Computed values

compound  space group  case  method  remark  result  observed
CsLiSnBr5Cl  P1  -  PBEsol  -  electron effective mass m* 0.81 m₀  -
MnPd7  Fm-3m  -  TPSS  not the ground state  magnetic moment per atom 0.74 μB per atom  -
Zn3Cd2In2S8  F222  (001)-plane biaxial strain: -2.4%  PET-OMat-S+D3(BJ) (machine-learned potential)  -  mean atomic volume 22.4 Å3/atom  -
AgPbF6  P-1  at the lattice parameters of AgSnF6  TASK  -  mean density of states in a window of roughly ±0.2 eV centred on EF 0.554 states/eV per atom  -
Li2MgZnAs2  P-4m2  1/1 superlattice  GW (G0W0 from HSE06)  -  calculated bandgap 1.99 eV  -
InAl5AsSb5  P3m1  -  HISS  -  mean atomic volume 28.8 Å3/atom  -
AgAl7  P-1  -  PET-OMAD-S (machine-learned potential)  -  bulk modulus 81 GPa  -
LuCuGa  P63/mmc  -  PET-OMAD-S (machine-learned potential)  -  lowest q = 0 optical phonon frequency ν_opt (minus sign if imaginary) -51.49 cm-1  -
SnGe  P63mc  uniaxially strained by +0.5% along [0001]  r2SCAN  -  cell parameter a 4.314 Å; cell parameter along the c axis 7.154 Å; mass per unit volume 5.512 g/cm3; average distance from each atom to its closest neighbor 2.650 Å; shortest Ge nearest-neighbour distance 2.650 Å; longest center-to-vertex distance in the Ge coordination polyhedron 2.671 Å  -
Cu2SiO4  I-42d  (001)-plane biaxial strain: +0.8%  WC  -  magnetic moment per atom 0.11 μB per atom  -
GeSi3  Cmcm  -  PET-OMAD-S (machine-learned potential)  -  Debye temperature (elastic) 469.7 K  -
Hg2ZnSeTe2  I-4m2  -  PET-MAD-S 1.6 (machine-learned potential)  -  elastic tensor component C44 24.22 GPa; ν_VRH 0.334; vL (polycrystal) 3.049 km s⁻¹; transverse elastic wave velocity in the polycrystal 1.523 km s⁻¹; Debye temperature (elastic) 161.7 K  -
Al2BiSbO8  Immm  -  HSE06  -  calculated bandgap 2.30 eV  -
TaRhPtPd  I-4m2  -  LDA  -  ΔHf -0.61 eV per atom  -
Ga4N3P  P3m1  -  rev-vdW-DF2  -  mean atomic volume 13.6 Å3/atom  -
TiP-type ZrAs  -  -  SCAN  -  mean atomic volume 20.3 Å3/atom  volume 20.16 Å³/atom (diffraction)